Simulation summary

Formula  Symmetry  Case  Theory  Volume [Å³ per atom]  experiment
BiKO₂  C2/c, monoclinic  -  HSE06  19.7  volume = 18.92 Å³/atom (diffraction)
ZnNiF6  P312  -  r2SCAN+U  10.7  -
Sr₃Li₂Ge₃  Cmcm, orthorhombic  -  r2SCAN+rVV10  25.0  -
ordered RbIn₀.₅Al₀.₅F₃  Cm, monoclinic  -  r2SCAN+rVV10  16.9  -
Li₅P₂  R3̄m, rhombohedral  -  r²SCAN  14.6  -
cadmium iodate  Pca2₁, orthorhombic  -  r²SCAN  15.2  Cd(IO3)2 (P212121): volume = 15.86 Å³/atom (diffraction)
NaSrPt2H6  P4/mmm  -  r²SCAN  10.3  -
BeBaBP₂  Pmc2₁, orthorhombic  -  r²SCAN  22.5  -
Rh₃Ni₂LaH₆  P3m1, trigonal  -  r²SCAN  9.5  -
Ba3MoN3H  P-6m2  -  HSE06  19.8  -
Fe₂LuB₂  I4/mmm, tetragonal  without spin polarization  r²SCAN  11.4  -
Al₂Zn₂Rh₃  I4/mmm, tetragonal  -  r²SCAN  13.3  -